Q: What does r²SCAN give for C15 LaOs2 (space group Fd-3m)?
A: The atomic volume is 19.2 A^3/atom.
Measurements on LaOs2 (Fd-3m) find a volume of 19.29 Å³/atom (diffraction).

Q: What does r²SCAN give for Eu₂Zn₄Si₃Ge (space group Amm2, no. 38)?
A: The atomic volume is 18.5 A^3/atom.